Simulation summary

* theta-TaN [P-6m2, #187], Bi_Ta defect, 1/18 substitution: SCAN (remark: doubtful: it includes the strain energy of another functional's geometry) substitutional energy 7.49 eV
* SnHgNP [P3m1, #156], Sn_Hg⁰ defect, 36-atom simulation cell: GGA-PBE avg. 1NN radial relaxation around the defect (+ outward, − inward) -0.155 angstrom, max. displacement of host atoms 0.206 angstrom
* calcium aluminum arsenide Ca₂Al₃As₃ [P4mm, #99], v_Al⁰ defect (10-fold site), 32-atom simulation cell, with respect to the elemental phases: GGA-PBE (remark: doubtful: it includes the strain energy of another functional's geometry) E_f 0.53 eV
* Re-Ru compound ReRu₃ [P6₃/mmc, #194], (0001) surface plane, 8.7 Å thick film: r²SCAN (remark: doubtful: it includes the strain energy of another functional's geometry) surface energy per unit area 2.91 J m⁻²
* ZnCdSSe [P3m1, #156]: GGA-PBE computed bandgap energy 0.60 eV [experimental value: Cd0.5Zn0.5S0.5Se0.5 (wurtzite, P63mc): band gap = 2.45 eV (film, 300 K, optical transmission)]
* Sn₃TiS₇Se [Cm, #8], v_Sn⁰ defect (next to 6 S), 24-atom simulation cell: r²SCAN computed widest band gap in the vicinity of the Fermi level 1.038 eV, computed occupied-unoccupied gap 1.038 eV
* tin carbide SnC₇ [P-43m, #215], Al_Sn defect, 1/4 substitution: r2SCAN+D3(BJ) substitutional energy -4.54 eV
* hexagonal InSc₃, Hᵢ⁰ defect, 24-atom simulation cell: GGA-PBE (remark: doubtful) D(E) averaged from about 0.4 eV below to about 0.4 eV above E_F 1.370 states/eV per atom
* Hf2ZrSnO8 [I-42m]: GGA-PBEsol hole eff. mass (directional harmonic avg.) 1.456 m₀, frequency of the highest optical mode at Γ in the computed cell 698.8 cm-1
* rock-salt SnS: DFT-LDA computed bandgap energy 0.00 eV [experimental value: SnS (orthorhombic, Pnma): band gap = 1.1 eV (approximate)]
* TaSiC2 [P3m1], neutral Si vacancy (site 2 of 4), 48-atom cell, from the pure elements: GGA-PBE (remark: doubtful: it includes the strain energy of another functional's geometry) E_f 6.54 eV
* WTaS₃Se [P3m1, #156]: r2SCAN+D3(BJ) unit-cell parameter a 3.277 angstrom, cell length c 24.90 angstrom
* In₄SbP₃ [P-43m, #215], N_P defect, 1/12 substitution: GGA-PBEsol (remark: doubtful: the k-points may have missed a band edge, or a crossing of bands) computed occupied-unoccupied gap 0.026 eV
* Zr2ScRu3P3 [Amm2]: rSCAN (remark: doubtful: it includes the strain energy of another functional's geometry) mixing enthalpy with respect to P-62m ScRuP and P-62m ZrRuP 7.901 meV/atom
* (001)-oriented Co₂GeSi surface [P2₁, #4], 8.9 Å thick film: MACE-MPA-0 (machine-learned potential) surface energy per unit area 1.73 J m⁻²
* ZrTiSeS5 [Pm]: HSE computed min. direct gap 1.534 eV